Computed values

formula	space group	system	experimental value	method	remark	result
CoIrGeSi	No. 31	-	-	PBEsol	-	lowest zone-centre optic mode frequency (negative when imaginary) 88.04 cm^-1
MgRuAgSi	F-43m	-	-	SevenNet-0 (machine-learned potential)	-	cell volume per atom 14.8 Å³ per atom
L12 Pt3Fe	No. 221	+1.6% biaxial strain in the (001) plane, other dimensions held	unstrained Pt3Fe (Pm-3m): ordered moment = 3.3 μB (for Fe, neutron diffraction)	r2SCAN	not the ground state	electronic density of states near the Fermi level (within about 0.2 eV) 0.714 states/eV per atom; mean Fermi speed 4.230 10⁵ m/s; spin polarization P close to the Fermi level -24.17 %; largest single-site spin moment (m_max) 3.611 Bohr magnetons; strain energy per atom 11.74 meV/atom; avg. in-plane stress (+ = tension) 7.746 GPa
Fr2BaSrF6	Fm-3m	-	-	r2SCAN	-	ρ 5.451 g cm⁻³; mean nearest-neighbor separation 2.621 Å; length of lattice vector a 9.853 Å; average distance d_avg from Sr to the 6 nearest atoms 2.386 Å; average distance d_avg from Ba to the 6 nearest atoms 2.540 Å
Hf2GeN	No. 194	-1.2% biaxial strain in the (0001) plane	-	HSE06	-	electronic density of states near the Fermi level (within about 0.2 eV) 0.293 states/eV per atom; strain energy per atom 3.068 meV/atom; avg. in-plane stress (+ = tension) -2.768 GPa
GaB4As2P2Sb	No. 1	-	-	LDA	-	calculated E_gap 0.86 eV
Cu2HgZrSe2Te2	Fmm2	+2% biaxial strain in the (100) plane, other dimensions held	-	r2SCAN	without LO-TO splitting	top zone-centre optical mode 243 cm^-1
ZnInScSe3	No. 63	+2% biaxial strain in the (010) plane, other dimensions held	-	PBEsol	-	strain energy per atom 5.688 meV/atom; avg. in-plane stress (+ = tension) 1.867 GPa
Au4Se4BrCl3	No. 1	-	-	rVV10	-	aggregate shear-wave velocity V_S 1.165 km/s; Debye characteristic temperature from elastic data 128.9 K
Al4NiPdY2	No. 38	-	-	r2SCAN	-	heat of formation -0.76 eV/atom
ruthenium monoboride	No. 109	-	-	PBEsol	-	resistivity ρ at 300 K 25.2 uOhm cm
elemental tin	No. 63	-	Sn (I41/amd): volume = 27.05 Å³/atom (diffraction)	PET-OMat-S (machine-learned potential)	-	cell volume per atom 40.0 Å³ per atom